formula, space group, system, theory, remark, result, experimental value
ordered CdS0.5Se0.5, #166, -, vdW-DF-cx, doubtful, average DOS within approximately ±0.2 eV of the Fermi level 0.123 states/eV per atom, -
Sc2InAlN4, #12, "[100] axis strained by +2.4%, remaining dimensions unchanged", AM05, -, calculated lowest direct bandgap 1.694 eV, -
cubic Laves phase CaPt2, -, -, r²SCAN, -, Hill-averaged Poisson ratio 0.310; longitudinal sound speed in the polycrystalline material 4.296 km/s; transverse elastic wave velocity in the polycrystal 2.254 km/s; θ_D from the mean sound velocity 282.6 K, -
Ge4ScBi3Te10, #6, ε_biax = -0.75% in the (001) plane, PET-OMAD-S (machine-learned potential), -, mean atomic volume 30.2 Å³ per atom, -
Hf2N2O, C2/c, -, SCAN, -, calculated lowest direct bandgap 2.494 eV, -
LiLaSb2O7, I-4m2, -, DFT-LDA, -, calculated lowest direct bandgap 0.351 eV, -
PbMoO3Se, Amm2, -, MACE-MPA-0 (machine-learned potential), without LO-TO splitting, highest optical phonon frequency at Γ 721 cm^-1, -
ordered AlP0.75Sb0.25, #38, -, r²SCAN, -, formation energy -0.55 eV/atom, -
NaAgO, #216, ε_biax = -2% in the (001) plane, GGA-PBEsol, -, strain energy 6.007 meV per atom; mean in-plane normal stress in the tension-positive convention -3.224 GPa, -
MoTi2NbN4, #10, keeping the ZrTi2NbN4 lattice, r²SCAN, -, average DOS within approximately ±0.2 eV of the Fermi level 0.475 states/eV per atom, -
Ga4HfO8, C2/m, on the lattice of Ga4GeO8, GGA-PBEsol, -, electron band mass 0.34 m_0, -
VCoSi4, #166, -, GGA-PBEsol, -, formation energy -0.36 eV/atom, -
Pb2TiHfO6, #38, under an applied pressure of 3 GPa, GGA-PBEsol, -, longest O bond length in the first coordination shell 2.060 Å; volumetric strain -2.193 %, -
Ca4Nb2O9, #164, -, MACE-MPA-0 (machine-learned potential), -, mean atomic volume 14.8 Å³ per atom, -
ScCuSi, #189, -, WC, -, average DOS within approximately ±0.2 eV of the Fermi level 0.199 states/eV per atom, -
Pt6GeSi, P4/mmm, at 1.5 GPa, GGA-PBEsol, -, mean atomic volume 14.6 Å³ per atom, -
Zn3SSe2, #36, "ε_biax = -4.5% in the (100) plane, all other strains zero", r²SCAN, -, hole effective mass (harmonic mean over directions) 0.381 m_0; strain energy 50.21 meV per atom; mean in-plane normal stress in the tension-positive convention -8.830 GPa, -
ordered Si0.5Ge0.5C, #187, ε_biax = -1.5% in the (10-10) plane, rev-vdW-DF2, -, c 6.829 Å; D_calc 3.525 g/cm³; average nearest-neighbor distance 1.817 Å; min. C–1NN distance 1.816 Å; longest C bond length in the first coordination shell 1.828 Å; lattice strain Δd/d_0 of the (10-10) planes 0.519 %, -
ordered MoS0.5Se1.5, -, "ultrathin sheet, +0.75% in-plane biaxial strain", HSE06@PBE, -, calculated electronic band gap 2.09 eV, -
TiTaWSi6, #3, -, SCAN, -, average DOS within approximately ±0.2 eV of the Fermi level 0.321 states/eV per atom, -
PdPtTe2, #160, -, optB88-vdW, -, mean atomic volume 24.2 Å³ per atom, -
Hf2ZrTiS8, #10, ε_biax = -3% in the (001) plane, GLLB-SC, doubtful, electron band mass 0.50 m_0, -
hexagonal nickel sulphide, -, -, revPBE, -, mean atomic volume 13.6 Å³ per atom, volume 13.60 Å³/atom (diffraction)
TaFe6Si6, #65, -, GGA-PBE, doubtful, mean atomic volume 12.2 Å³ per atom, -
HfZrO4, P21, -2.4% biaxial strain in the (001) plane, PBE0@PBE, -, calculated electronic band gap 6.50 eV, -
Fe2PtNi, #25, -, GGA-PBEsol, -, mean atomic volume 12.2 Å³ per atom, -
CoNiGeSi, #4, +1.2% axial strain in the [010] direction, PET-OMAD-S (machine-learned potential), -, mean atomic volume 11.5 Å³ per atom, -
CaCdHg6S8, #111, -, rSCAN, -, electron band mass 0.08 m_0, -
BaFe2Al9, P6/mmm, -1% biaxial strain in the (0001) plane, GGA-PBE, -, lattice strain Δd/d_0 of the (0001) planes 0.825 %, -
Ni2Au3Al3, #99, -, r²SCAN, -, mean atomic volume 14.5 Å³ per atom, -
Al3As2Sb, P3m1, "+1.5% biaxial strain in the (10-10) plane, other dimensions held", PBEsol+D3(BJ), -, electron band mass 0.08 m_0, -
TiH2, I4/mmm, on the lattice of ZrH2, GGA-PBE, -, resistivity–mean free path product in the basal plane 21.75 10⁻¹⁶ Ω m²; c-axis resistivity–mean free path product 19.03 10⁻¹⁶ Ω m², -